First-principles data

Formula	Symmetry	Functional	Remark	Energy of formation [eV per atom]	experimental value
Y2Hf2N3 (yttrium hafnium nitride)	No. 12	HSE	doubtful: it includes the strain energy of another functional's geometry	-1.57	-
Sr3AuIn3Ge2 (strontium gold indium germanide)	No. 189	BLYP	doubtful: it includes the strain energy of another functional's geometry	-0.58	-
Ca3Mg2In2	Immm	SevenNet-0 (machine-learned potential)	-	-0.30	-
Mg3WO6	R-3	TPSS	doubtful: it includes the strain energy of another functional's geometry	-2.54	-
barium vanadium trisulfide (BaVS3)	No. 36	MACE-MPA-0 (machine-learned potential)	-	-1.37	-
Mg5Cu4Zn	P4/mmm	MACE-MPA-0 (machine-learned potential)	-	-0.09	-
gamma-caesium lead triiodide	-	TM	doubtful: it includes the strain energy of another functional's geometry	-1.26	formation enthalpy -1.117 eV/atom (solution calorimetry in DMSO)
Ca3ZnN (calcium zinc nitride)	No. 221	RPA@r2SCAN	-	-0.50	-